DFT results

Ga2As2Se3Te3 [P2/m], on the lattice of Ga2Sb2Se3Te3 | r²SCAN+D3(BJ) | electronic density of states near the Fermi level (within about 0.2 eV) 0.387 states/eV per atom | G<sub>VRH</sub> 11.48 GPa | isotropic Young's modulus in the Voigt–Reuss–Hill (VRH) scheme 27.44 GPa | Poisson's ratio (Hill) 0.196 | v<sub>L</sub> (polycrystal) 2.339 km s⁻¹ | transverse wave speed c<sub>T</sub> in a polycrystalline solid 1.439 km s⁻¹
PbGe3 [P-4m2], on the lattice of SnGe3 | HSE06 hybrid DFT | electronic density of states near the Fermi level (within about 0.2 eV) 0.021 states/eV per atom
S<sub>3</sub>V [Cmcm], under 1 GPa pressure | TPSS | electronic density of states near the Fermi level (within about 0.2 eV) 0.339 states/eV per atom
Cu<sub>2</sub>SnZr [P6<sub>3</sub>/mmc] | r2SCAN meta-GGA | electronic density of states near the Fermi level (within about 0.2 eV) 0.206 states/eV per atom
Si2Te3 [P-31m], +0.75% shear strain between [1-100] and [11-20] | rev-vdW-DF2 | electronic density of states near the Fermi level (within about 0.2 eV) 0.356 states/eV per atom | strain energy 0.129 meV atom⁻¹ | shear stress 0.185 GPa
NbPd5Si [P4/mmm] | DFT (PBEsol) | electronic density of states near the Fermi level (within about 0.2 eV) 0.828 states/eV per atom | G<sub>VRH</sub> 63.80 GPa | isotropic Young's modulus in the Voigt–Reuss–Hill (VRH) scheme 173.5 GPa | c<sub>11</sub> 269.7 GPa | c<sub>12</sub> 191.6 GPa | c<sub>13</sub> 158.7 GPa
Ge<sub>6</sub>MoTi<sub>2</sub> [C222] | r²SCAN+D3(BJ) | electronic density of states near the Fermi level (within about 0.2 eV) 0.304 states/eV per atom
Co<sub>5</sub>PdPt<sub>2</sub> [R3m] | r2SCAN meta-GGA | electronic density of states near the Fermi level (within about 0.2 eV) 0.838 states/eV per atom | spin polarisation of the electronic states near the Fermi level -54.53 % | maximum spin magnetic moment on a single atom 2.087 Bohr magnetons
Fe<sub>2</sub>NbNi<sub>5</sub> [I4/mmm] | SCAN+rVV10 | electronic density of states near the Fermi level (within about 0.2 eV) 0.584 states/eV per atom | spin polarisation of the electronic states near the Fermi level -75.77 % | maximum spin magnetic moment on a single atom 2.670 Bohr magnetons
Rh7Zn [Fm-3m] | HSE06 hybrid DFT | electronic density of states near the Fermi level (within about 0.2 eV) 0.636 states/eV per atom | G<sub>VRH</sub> 140.4 GPa | isotropic Young's modulus in the Voigt–Reuss–Hill (VRH) scheme 358.2 GPa | c<sub>11</sub> 404.5 GPa | c<sub>12</sub> 197.1 GPa | c<sub>44</sub> 171.9 GPa
Ag<sub>3</sub>Pt [Pm-3m], [001]–[110] shear strain: +3.6% | AM05 | electronic density of states near the Fermi level (within about 0.2 eV) 0.275 states/eV per atom | mean carrier speed at the Fermi energy 8.794 10⁵ m/s | strain energy 4.121 meV atom⁻¹ | shear stress 2.485 GPa
ZrAu3 [Pmmn] | M06-SX | electronic density of states near the Fermi level (within about 0.2 eV) 0.318 states/eV per atom
Bi<sub>2</sub>CdO<sub>6</sub> [C2/m] | DFT-LDA (remark: doubtful: the average over energy may be far from the value at the Fermi level itself, and can even change the other way) | electronic density of states near the Fermi level (within about 0.2 eV) 0.413 states/eV per atom
NiPt [R-3m] | r2SCAN meta-GGA | electronic density of states near the Fermi level (within about 0.2 eV) 0.639 states/eV per atom | mean carrier speed at the Fermi energy 5.388 10⁵ m/s | spin polarisation of the electronic states near the Fermi level -44.17 % | maximum spin magnetic moment on a single atom 0.967 Bohr magnetons; vs experiment: Ni0.5Pt0.5 (alloy, Fm-3m): ordered moment = 0.28 μB (for Ni, magnetic diffuse neutron scattering)
CoFeSe [P-3m1] | SOGGA | electronic density of states near the Fermi level (within about 0.2 eV) 1.056 states/eV per atom | spin polarisation of the electronic states near the Fermi level -27.83 % | maximum spin magnetic moment on a single atom 2.555 Bohr magnetons
Ta<sub>2</sub>V<sub>3</sub>W [R-3m], -1% (11-20) biaxial strain | DFT-LDA (remark: doubtful: the average over energy may be far from the value at the Fermi level itself, and can even change the other way) | electronic density of states near the Fermi level (within about 0.2 eV) 0.564 states/eV per atom
Br<sub>2</sub>I<sub>4</sub>NbRb<sub>2</sub> [C2/m] | revTPSS | electronic density of states near the Fermi level (within about 0.2 eV) 1.088 states/eV per atom
HfNiSi<sub>2</sub> [Pmn2<sub>1</sub>] | DFT-LDA | electronic density of states near the Fermi level (within about 0.2 eV) 0.281 states/eV per atom
Mo2RhAl [P4/mmm], on the lattice of Mo2RhCo | HSE06 hybrid DFT | electronic density of states near the Fermi level (within about 0.2 eV) 0.328 states/eV per atom | mean carrier speed at the Fermi energy 3.595 10⁵ m/s | G<sub>VRH</sub> 135.9 GPa | isotropic Young's modulus in the Voigt–Reuss–Hill (VRH) scheme 360.3 GPa | c<sub>11</sub> 677.1 GPa | c<sub>12</sub> 101.6 GPa
Al<sub>4</sub>S<sub>4</sub>SeTe [C2/m], constrained to the Ga<sub>4</sub>S<sub>4</sub>SeTe lattice | WC | electronic density of states near the Fermi level (within about 0.2 eV) 0.205 states/eV per atom
Mn4PAs3 [Pm], +3.6% uniaxial strain along [001], other dimensions held | r2SCAN meta-GGA | electronic density of states near the Fermi level (within about 0.2 eV) 0.620 states/eV per atom | spin polarisation of the electronic states near the Fermi level -20.15 % | maximum spin magnetic moment on a single atom 2.624 Bohr magnetons
CrCu<sub>3</sub> [Pmmn], +1% (001) biaxial strain | DFT (PBEsol) | electronic density of states near the Fermi level (within about 0.2 eV) 0.559 states/eV per atom | maximum spin magnetic moment on a single atom 2.920 Bohr magnetons | strain energy 1.570 meV atom⁻¹ | average of the two in-plane principal stresses (tension taken as positive) 2.305 GPa
Sr4CuAg3Zn2 [Cm], +1% biaxial strain in the (001) plane | r2SCAN meta-GGA | electronic density of states near the Fermi level (within about 0.2 eV) 0.478 states/eV per atom | strain energy 1.286 meV atom⁻¹ | average of the two in-plane principal stresses (tension taken as positive) 0.711 GPa
CoGaGeSc<sub>2</sub> [C2/m], uniaxial [100] strain of -4.5%, laterally clamped | r2SCAN meta-GGA | electronic density of states near the Fermi level (within about 0.2 eV) 0.568 states/eV per atom | tension-positive uniaxial stress -9.797 GPa
HfNiSi<sub>3</sub> [P2/m] | vdW-DF-cx | electronic density of states near the Fermi level (within about 0.2 eV) 0.185 states/eV per atom
PSiZr<sub>3</sub> [Cmcm] | r2SCAN meta-GGA | electronic density of states near the Fermi level (within about 0.2 eV) 0.661 states/eV per atom | G<sub>VRH</sub> 48.00 GPa | isotropic Young's modulus in the Voigt–Reuss–Hill (VRH) scheme 127.8 GPa | Poisson's ratio (Hill) 0.331 | v<sub>L</sub> (polycrystal) 5.847 km s⁻¹ | transverse wave speed c<sub>T</sub> in a polycrystalline solid 2.936 km s⁻¹
Ge<sub>3</sub>Y [Cmcm] | HSE06 hybrid DFT | electronic density of states near the Fermi level (within about 0.2 eV) 0.297 states/eV per atom
L10 FePt [P4/mmm], at 8 GPa | DFT (PBEsol) | electronic density of states near the Fermi level (within about 0.2 eV) 0.634 states/eV per atom | mean carrier speed at the Fermi energy 5.025 10⁵ m/s | spin polarisation of the electronic states near the Fermi level -28.64 % | maximum spin magnetic moment on a single atom 2.781 Bohr magnetons | local orbital moment on the most magnetic species 0.059 Bohr magnetons; vs experiment: FePt (P4/mmm): ordered moment = 2.8 μB (for Fe, by neutron diffraction, on a bulk sample)
TaTi2Se4Te2 [P3m1], -1% biaxial strain in the (0001) plane | rev-vdW-DF2 (remark: doubtful: the average over energy may be far from the value at the Fermi level itself, and can even change the other way) | electronic density of states near the Fermi level (within about 0.2 eV) 0.835 states/eV per atom
Cu<sub>3</sub>Mo<sub>2</sub> [P4/nmm] | SCAN | electronic density of states near the Fermi level (within about 0.2 eV) 0.610 states/eV per atom
AuHfMnRh [F-43m] | SOGGA11 | electronic density of states near the Fermi level (within about 0.2 eV) 0.674 states/eV per atom | mean carrier speed at the Fermi energy 5.403 10⁵ m/s | spin polarisation of the electronic states near the Fermi level -20.78 % | maximum spin magnetic moment on a single atom 3.907 Bohr magnetons
Al<sub>3</sub>Ir<sub>2</sub>Mn [P4/mmm], -2.4% (110) biaxial strain | vdW-DF-cx | electronic density of states near the Fermi level (within about 0.2 eV) 0.433 states/eV per atom | spin polarisation of the electronic states near the Fermi level -70.18 % | maximum spin magnetic moment on a single atom 1.502 Bohr magnetons